Formula, Space group, Case, lab value, Functional, Result
(10-10) Ta2NbC3 surface, P-3m1, film 5.4 angstroms in thickness, -, DFT (LDA), work function φ 4.5 eV
Ti2HfCN2, Immm, "(010) surface, 8.9 Å film", -, MACE-MPA-0 (machine-learned potential), surface energy per unit area 1.6 J/m^2
BaTe3, P-42_1m, -, "a = 7.915, c = 4.43 Å", DFT-PBEsol, unit-cell parameter a 7.882 Å; unit-cell edge length c 4.245 Å; ρ_calc 6.550 g/cm³; average distance from each atom to its closest neighbor 3.131 Å; average bond length from Te to its 2 closest atoms 3.016 Å
(11-20) BaAu2 surface, P6/mmm, film 12.0 angstroms in thickness, -, DFT (r2SCAN), work function φ 3.2 eV
WNbS2Se2, P3m1, "bismuth dopant on a selenium site (BiSe) (next to 3 Nb), 25% Bi substitution", -, PBE+D3(BJ), D(E) averaged from about 0.4 eV below to about 0.4 eV above EF 0.314 states/eV per atom
Mo3InTe3, P63/m, "(0001) surface, 6.9 Å film", -, DFT (r2SCAN), work function φ 4.5 eV
orthorhombic IrSi, -, "aluminum dopant on a silicon site (AlSi), 1 in every 16 substituted", -, DFT-PBE, D(E) averaged from about 0.4 eV below to about 0.4 eV above EF 0.373 states/eV per atom
(111) Ru3Pt surface, Pm-3m, film 6.6 angstroms in thickness, -, DFT-PBE, work function φ 5.2 eV
(110) 3C-SiC surface, -, H-terminated 6.2 Å slab, "bulk SiC (3C, F-43m): band gap 2.4 eV (300 K)", HSE06@PBE, calculated electronic band gap 3.4 eV
InGaAl2O6, R3, "zinc dopant on a gallium site (ZnGa), 1 in every 4 substituted", -, DFT-PBEsol, unit-cell parameter a 5.046 Å; unit-cell edge length c 13.44 Å; ⟨d⟩ from the doped site to its 6 NNs 2.083 Å; lattice volume change on a per-atom basis 0.537 %
(110) L10 TiAl surface, -, film 6.0 angstroms in thickness, -, DFT-PBE, D(E) averaged from about 0.2 eV below to about 0.2 eV above EF 1.314 states/eV per atom
(110) B2 AgSc surface, -, film 14.4 angstroms in thickness, -, DFT-PBEsol, work function φ 3.7 eV